Computed values

According to r2SCAN+rVV10, BiCuW2O8 (C2/m) has a volume of 13 Å³ per atom. In the lab, BiCuW2O8 (P1) shows a volume of 13.12 Å³/atom (diffraction).

At the r2SCAN level, LaFeNi8Ge4 (Fmm2) shows a shear modulus of 53 GPa and a Young's modulus of 142 GPa.

According to LDA, Y20MnSi11 (Amm2) has a volume of 23 Å³ per atom.

At the r2SCAN+U level, the (02-21) face of MgNi4O8 (R-3m) shows a surface energy of 1.4 J/m².

At the r2SCAN level, Mg2Ir5SiB2 (P4/mbm) shows a formation energy of -0.7 eV per atom.

At the an estimate of Ce³⁺'s light (PBEsol ΔSCF and a learned potential's force constants, scaled to measurement) level, grossular garnet Ca3Al2Si3O12 shows an estimated energy of Ce³⁺'s 5d-4f emission of 2.45 eV.

According to HSE06, Ruddlesden–Popper K2SrTa2O7 has a theoretical band gap of 3.6 eV. When it is measured, the band gap is 3.8 eV (powder, diffuse reflectance).

At the r2SCANh level, Cu8Ga7AsO16 (C2/m) shows a volume of 11 Å³ per atom.

According to r2SCAN, Hf2C (P-3m1) has a density of 12.42 g/cm³, an energy above competing phases of 47 meV/atom, a cohesive energy of 7.56 eV/atom and a states at Fermi level of 0.57 per eV per atom.

At the r2SCAN+D4 level, the (001) surface of NbTeSe (P21/m) shows a surface energy of 0.2 J/m².

At the r2SCAN+rVV10 level, the (100) surface of GaAlP2 (P-4m2) shows a semilocal electron affinity of 3.92 eV and a semilocal ionisation energy of 5.74 eV.

According to r2SCAN+rVV10, Nb3Sb5O15 (Pnc2) has a volume of 14 Å³ per atom.

At the r2SCAN+rVV10 level, RaSr(O2)2 (C2/m) shows a shear modulus of 29 GPa and a Young's modulus of 79 GPa.

At the r2SCAN level, the (1-10) surface of CaAs2P (P-1) shows a surface energy of 0.6 J/m².

According to r2SCAN, 10H-ZnS has a theoretical band gap of 2.7 eV. Measurements on ZnS (sphalerite, F-43m) find a band gap of 3.6 eV (at Γ).

According to r2SCAN, the (11-20) face of LiY3Zn2 (P-3m1) has a surface energy of 1.1 J/m².